Computed values

In the lab, TiRh (phase not stated) shows a Debye temperature of 383 K (calorimetric). Calculations on TiRh (space group P4/mmm) with vdW-DF-cx yield a longitudinal velocity of sound of 5.69 km/s, a transverse acoustic velocity of 2.50 km/s and a Debye temperature of 344 K.
Measurements on YS (Fm-3m) find a longitudinal speed of sound of 5794 m/s (NaCl type, polycrystal), a transverse speed of sound of 3.181 km/s (single crystal, isotropic average of ultrasonic single-crystal elastic constants) and a Debye temperature of 370 K (from elastic constants, calculated from measured sound velocities, sound velocity). Calculations on rocksalt yttrium monosulphide (space group Fm-3m) with LDA yield a longitudinal velocity of sound of 5.95 km/s, a transverse acoustic velocity of 3.17 km/s and a Debye temperature of 361 K.